When rhombohedral In₂GaNaCl₆ (space group R-3, no. 148) is calculated with HSE06, the theoretical minimum direct band gap is 4.109 eV. When tetragonal Ga₃Ir₄Ge (space group P4/mmm, no. 123) is calculated with r²SCAN, the average volume per atom is 14 Å3/atom. We ran PBEsol+D3 on tetragonal Cu₄S₃O (space group I-42m, no. 121) and found that its theoretical energy gap is 0.0 eV. When Zn4Sn3GeN8 (space group P1) is calculated with PET-MAD-S 1.6 (machine-learned potential), the transverse elastic wave velocity in the polycrystal is 3.430 km/s and the Debye temperature (elastic) is 485.3 K. When YPdP (space group P63/mmc) is calculated with r²SCAN (remark: doubtful), the average DOS within approximately ±0.2 eV of the Fermi level is 0.332 states/eV per atom. We ran r²SCAN on trigonal In₃NP₂ (space group P3m1, no. 156) and found that its average volume per atom is 22 Å3/atom. We ran r²SCAN on orthorhombic Al₅N₂P₃ (space group Imm2, no. 44) and found that its minimum optical phonon frequency ω_min at the Γ point (imaginary modes negative) is 129.3 cm^-1. We ran PET-OMAD-S (machine-learned potential) on orthorhombic Zr₃NbC₂N₂ (space group Cmmm, no. 65) and found that its bulk modulus B_0 is 238 GPa. We ran SevenNet-0 (machine-learned potential) on tetragonal RbClF (space group I4/mmm, no. 139) and found that its minimum optical phonon frequency ω_min at the Γ point (imaginary modes negative) is 46.89 cm^-1. When Rb2AgAuTe2 (space group P-6m2) is calculated with PBEsol, the elastic modulus C44 is 11.34 GPa, the Voigt-Reuss-Hill Poisson ratio ν_VRH is 0.275, the longitudinal acoustic velocity (polycrystalline average) is 2.860 km/s, the transverse elastic wave velocity in the polycrystal is 1.593 km/s and the Debye temperature (elastic) is 164.6 K. We ran GW (G0W0@PBE) on CuAu-ordered AlGaN₂ (space group P-4m2, no. 115) and found that its theoretical energy gap is 4.3 eV. We ran LDA on MnGe2SeTe2 (space group P3m1) (remark: not the ground state) and found that its elastic modulus C33 is 89.93 GPa, its elastic modulus C44 is 36.43 GPa and its Voigt-Reuss-Hill Poisson ratio ν_VRH is 0.273. We ran r2SCAN+rVV10 on trigonal NiSrSO₆ (space group P312, no. 149) and found that its average electron effective mass is 2.99 m_e. When rhombohedral PtCoF₆ (space group R-3, no. 148) (-1.6% isotropic strain within the (10-10) plane) is calculated with SevenNet-l3i5 (machine-learned potential), the minimum optical phonon frequency ω_min at the Γ point (imaginary modes negative) is 110.5 cm^-1. We ran LDA on cubic Ni₄AgW (space group F-43m, no. 216) and found that its average volume per atom is 12 Å3/atom. When rhombohedral ScAg₂NaCl₆ (space group R-3, no. 148) (uniaxially strained by +2% along [1-100]) is calculated with HSE06, the uniaxial stress (tension positive) is 0.546 GPa. When MnCo2In3 (space group Cmmm) is calculated with PBEsol+DMFT, the theoretical energy gap is 0.0 eV. We ran LDA on tetragonal NiMn₂Co (space group P4/mmm, no. 123) (remark: not the ground state) and found that its theoretical energy gap is 0.0 eV. When tetragonal AlPd₂Ta (space group P4/mmm, no. 123) is calculated with r²SCAN (remark: without LO-TO splitting), the maximum zone-center phonon frequency (no LO-TO splitting) is 300 cm^-1. When orthorhombic TaCa₂CsO₅ (space group Immm, no. 71) is calculated with r2SCAN+D3(BJ)-ATM, the minimum optical phonon frequency ω_min at the Γ point (imaginary modes negative) is 88.44 cm^-1, the average ε_∞ is 3.915 and the orientationally averaged refractive index in the long-wavelength limit is 1.979. We ran PBEsol on HfNb5Pd2 (space group Immm) (+2% biaxial strain in the (100) plane) (remark: without LO-TO splitting) and found that its maximum zone-center phonon frequency (no LO-TO splitting) is 217 cm^-1. We ran PBEsol on monoclinic AcLaLi₄K₂As₄ (space group C2/m, no. 12) and found that its unit-cell parameter a is 18.80 angstrom, its b-axis lattice constant is 4.462 angstrom, its length of lattice vector c is 7.734 angstrom, its mass density is 4.333 g/cm3, its mean nearest-neighbour distance is 2.799 angstrom and its ∠(a, c) of the conventional cell is 114.3 deg. We ran PET-OMAD-S+D3(BJ) (machine-learned potential) on wurtzite HgS and found that its average volume per atom is 25 Å3/atom. In experiments on HgS (F-43m), the volume is 25.05 Å³/atom (diffraction). We ran WC on cubic ZnNi₄Sc (space group F-43m, no. 216) and found that its ΔH_f is -0.4 eV/atom. We ran r2SCAN+SOC on Al6N2PAs3 (space group P3m1) (remark: doubtful: it includes the strain energy of another functional's geometry) and found that its ΔH_f is -0.6 eV/atom. We ran r2SCAN+D3(BJ)-ATM+SOC on AlB3P2As2 (space group P3m1) and found that its average DOS within approximately ±0.2 eV of the Fermi level is 0.120 states/eV per atom. When beta-MoB (-0.8% isotropic strain within the (001) plane) is calculated with PBEsol, the average volume per atom is 10 Å3/atom. As measured, unstrained MoB (I41/amd) has a volume of 10.23 Å³/atom (diffraction). We ran r²SCAN on R-Nb₂O₅ (uniaxially strained by -2% along [010]) and found that its minimum optical phonon frequency ω_min at the Γ point (imaginary modes negative) is 122.1 cm^-1, its average ε_∞ is 4.689 and its orientationally averaged refractive index in the long-wavelength limit is 2.165. As measured, unstrained Nb2O5 (B, C2/c) has a refractive index of 2.64 (at 632.8 nm). We ran r²SCAN on triclinic FeInF₆ (space group P-1, no. 2) and found that its largest atomic spin magnetic moment is 4.190 μ_B. We ran HSE06 on hexagonal RuAgLiH₆ (space group P-6m2, no. 187) and found that its theoretical energy gap is 0.0 eV. We ran LDA on hexagonal ZnAuZr (space group P6₃/mmc, no. 194) and found that its theoretical energy gap is 0.0 eV. We ran HISS on rhombohedral Pt₃S₂ (space group R32, no. 155) and found that its average volume per atom is 17 Å3/atom.